Simulation summary

We ran r2SCAN+rVV10 on KAuThSe3 (space group Cmcm) and found that its volume is 27.7 Å³ per atom. When orthorhombic potassium fluoborate is calculated with r2SCAN meta-GGA, the volume is 13.4 Å³ per atom. In experiments on it, the volume is 13.90 Å³/atom (diffraction). When MgS (magnesium sulphide) (space group P42/mnm) is calculated with r2SCAN meta-GGA, the volume is 23.6 Å³ per atom. In experiments on MgS (Fm-3m), the volume is 17.61 Å³/atom (diffraction). When LaMnCo2 (space group R-3m) is calculated with r2SCAN meta-GGA, the volume is 19.7 Å³ per atom. We ran r2SCAN+rVV10 on C10H5FN2 (space group P-1) and found that its volume is 10.8 Å³ per atom. Measurements on it find a volume of 11.77 Å³/atom (293 K, diffraction). We ran r2SCAN+rVV10 on CsAmCl3 (space group P4/mbm) and found that its volume is 34.0 Å³ per atom. When Hf2MoB6 (space group P6/mmm) is calculated with r2SCAN meta-GGA, the volume is 9.5 Å³ per atom. We ran r2SCAN meta-GGA on MgRh5Zn4 (space group P4/mmm) and found that its volume is 13.6 Å³ per atom. When RuIrGaGe (space group F-43m) is calculated with r2SCAN meta-GGA, the volume is 13.8 Å³ per atom. When NiPd4Ag (space group P4/mmm) is calculated with r2SCAN meta-GGA, the volume is 14.6 Å³ per atom. We ran r2SCAN+rVV10 on PbThCl6 (space group R-3) and found that its volume is 30.9 Å³ per atom. When Zr2NiAl5 (space group Pbam) is calculated with r2SCAN meta-GGA, the volume is 16.3 Å³ per atom. When Mn3Rh4Si (space group I4/mmm) is calculated with r2SCAN meta-GGA, the volume is 13.5 Å³ per atom. We ran r2SCAN meta-GGA on Zr3Tc (space group Immm) and found that its volume is 20.6 Å³ per atom. When K2Mn(SO4)F3 (space group Pbcn) is calculated with r2SCAN+U, the volume is 15.0 Å³ per atom. Experiment gives it a volume of 15.02 Å³/atom (diffraction). We ran r2SCAN+U on MnGaO3 (space group Cmcm) and found that its volume is 10.5 Å³ per atom. When K2InPuCl6 (space group P21/c) is calculated with r2SCAN+U, the volume is 32.3 Å³ per atom. When La4Ir3Pd (space group Pmm2) is calculated with r2SCAN meta-GGA, the volume is 24.3 Å³ per atom. We ran r2SCAN meta-GGA on Ba2FeIr3O12 (space group R-3m) and found that its volume is 13.4 Å³ per atom. When CuAs2O6 (space group P42/mnm) is calculated with r2SCAN+U, the volume is 9.4 Å³ per atom. When Ti8Nb6Al (space group R-3) is calculated with r2SCAN meta-GGA, the volume is 17.5 Å³ per atom. When Sc4Hf2Zr (space group Immm) is calculated with r2SCAN meta-GGA, the volume is 23.7 Å³ per atom. When Rb4TlCl5 (space group I4/m) is calculated with r2SCAN+rVV10, the volume is 34.4 Å³ per atom. When LaPd5Sn2 (space group Immm) is calculated with r2SCAN meta-GGA, the volume is 19.8 Å³ per atom.